compound, space group, system, observed, functional, result
half-Heusler yttrium platinum antimonide, -, -, "longitudinal speed of sound 4.409 km/s (polycrystal, 92.4% dense, ultrasonic pulse echo), transverse speed of sound 2.512 km/s (polycrystal, 92.4% dense, ultrasonic pulse echo), Debye temperature 283 K (polycrystal, 92.4% dense, from elastic constants, from ultrasonic pulse-echo speeds of sound)", PET-OMAD-S (machine-learned potential), longitudinal wave speed cL in a polycrystal 4.250 km/s; aggregate shear-wave velocity VS 2.329 km/s; Debye temperature from elastic wave velocities 271.0 K
AgNCO, R3m, -, -, PBE0@PBE, calculated Eg (direct) 4.188 eV
NiCuAl2, #123, -, -, PBEsol, formation energy per atom -0.46 eV/atom
K2Mg2SbP, #74, -, -, PBEsol, mean P–neighbor distance (4 nearest neighbors) 2.630 Å
half-Heusler MgCuSb, -, -, -, PBEsol, ν_VRH 0.271; longitudinal wave speed cL in a polycrystal 4.657 km/s; aggregate shear-wave velocity VS 2.611 km/s; Debye temperature from elastic wave velocities 321.2 K
purple plague (AuAl2), -, 5 GPa, -, LDA (VWN), density of states N(E) averaged over approximately EF ± 0.2 eV 0.298 states/eV per atom; mean Fermi velocity ⟨vF⟩ 10.90 10⁵ m/s
InAl3P2As2, #115, -, -, r²SCAN, formation energy per atom -0.60 eV/atom
delafossite InCuO2, -, -, volume 13.60 Å³/atom (diffraction), PBE, V/N 14.5 Å^3/atom